Thermal expansion at 300 K: theory against experiment

Mn3C (Pnma). Calculations give 11.8 10⁻⁶/K with r²SCAN. In the lab it is 7 10⁻⁶/K.

RbZr2(PO4)3 (R-3c). Calculations give -4.8 10⁻⁶/K with a learned potential, quasi-harmonic to first order, on a structure that the potential relaxed and DFT didn't. In the lab it is -0.36 10⁻⁶/K (rhombohedral, NaZr2(PO4)3 type, 293 to 1273 K, average linear coefficient).

gray As (R-3m). Calculations give 11.37 10⁻⁶/K with PBEsol and 20.82 10⁻⁶/K with PET-OMAD-S (machine-learned potential). Experiment gives 15.5 10⁻⁶/K (300 K).

YB12 (Fm-3m). Calculations give 3.8 10⁻⁶/K with PBEsol, 3.9 10⁻⁶/K with r²SCAN, 3.8 10⁻⁶/K with PBEsol, quasi-harmonic to first order and 3.9 10⁻⁶/K with r²SCAN, quasi-harmonic to first order. Experiment gives 6.6 10⁻⁶/K.

monazite LaPO4. Calculations give 7.8 10⁻⁶/K with r²SCAN. Measurements give 10.5 10⁻⁶/K (monazite).

gamma-CuBr. Calculations give 10.19 10⁻⁶/K with PBEsol. In the lab it is 19 10⁻⁶/K (zincblende, 298 K) and 15.4 10⁻⁶/K (300 K).

C40 TaSi2. Calculations give 7.2 10⁻⁶/K with r²SCAN, 6.841 10⁻⁶/K with PBEsol, 6.9 10⁻⁶/K with fully quasi-harmonic phonons in HSE06 (with r²SCAN's k-mesh correction), 7 10⁻⁶/K with r²SCAN, quasi-harmonic to first order and 7.67 10⁻⁶/K with PET-OMAD-S (machine-learned potential). Measurements give 8.8 10⁻⁶/K (298 K), 8.9 10⁻⁶/K (hexagonal), 9 10⁻⁶/K (hexagonal, 273 to 1273 K) and 8.85 10⁻⁶/K (300 to 1273 K).

cinnabar (HgS) (P3221). Calculations give 23.05 10⁻⁶/K with r²SCAN, 24.39 10⁻⁶/K with PBEsol, 29.6 10⁻⁶/K with PET-OMAD-S (machine-learned potential) and 17.5 10⁻⁶/K with r²SCAN+rVV10. Measurements give 17.78 10⁻⁶/K (cinnabar, in the basal plane, 298 K) and 21.5 10⁻⁶/K (cinnabar, along c, 313 K).

NaCl-type BaS. Calculations give 12.96 10⁻⁶/K with PET-OMAD-S (machine-learned potential), 14.65 10⁻⁶/K with PBE, 12.92 10⁻⁶/K with PBEsol and 11.6 10⁻⁶/K with LDA. In the lab it is 12 10⁻⁶/K (cubic, 298 to 1273 K).

chalcopyrite CuGaS2. Calculations give 8.6 10⁻⁶/K with r²SCAN+rVV10, quasi-harmonic to first order, 8.9 10⁻⁶/K with r²SCAN+rVV10, 7.683 10⁻⁶/K with PET-OMAD-S (machine-learned potential), 8.775 10⁻⁶/K with r²SCAN and 7.52 10⁻⁶/K with PBEsol. Experiment gives 8.83 10⁻⁶/K (295 K, quoted from Yamamoto et al. 1979), 8 10⁻⁶/K (chalcopyrite, 295 K, X-ray diffraction) and 7.7 10⁻⁶/K.

chalcopyrite CuGaTe2 (I-42d). Calculations give 8.524 10⁻⁶/K with PET-OMAD-S (machine-learned potential), 9.593 10⁻⁶/K with r²SCAN, 8.19 10⁻⁶/K with PBEsol and 10.3 10⁻⁶/K with r²SCAN, quasi-harmonic to first order. Measurements give 6.9 10⁻⁶/K.

hcp Tc (P63/mmc). Calculations give 8.31 10⁻⁶/K with PET-OMAD-S (machine-learned potential) and 7.033 10⁻⁶/K with PBEsol. In the lab it is 7 10⁻⁶/K (hcp, 293 K) and 8.06 10⁻⁶/K (hcp).

Ta4AlC3 MAX phase. Calculations give 5.6 10⁻⁶/K with r²SCAN. Experiment gives 8.2 10⁻⁶/K (413 MAX phase, polycrystal, dilatometry).

Ca3Cr2Si3O12 (Ia-3d). Calculations give 6.8 10⁻⁶/K with r²SCAN+U. In the lab it is 7.9 10⁻⁶/K (polycrystal, 300 K, zero-pressure value from P-V-T fit).

Zr3AlC2 MAX phase (P63/mmc). Calculations give 6.9 10⁻⁶/K with PBEsol, 6.8 10⁻⁶/K with r²SCAN and 6.7 10⁻⁶/K with PBEsol, quasi-harmonic to first order. In the lab it is 7.6 10⁻⁶/K (polycrystal, in the basal plane, 298 to 673 K, variable-temperature XRD) and 9.5 10⁻⁶/K (polycrystal, along c, 298 to 673 K, variable-temperature XRD).

dolomite CaMgC2O6 (R-3). Calculations give 8.979 10⁻⁶/K with PBEsol and 8.584 10⁻⁶/K with PET-OMAD-S (machine-learned potential). In the lab it is 10.3 10⁻⁶/K (dolomite, 293 to 473 K) and 14 10⁻⁶/K (dolomite, ordered, powder, 298 to 1000 K, high P-T synchrotron X-ray diffraction).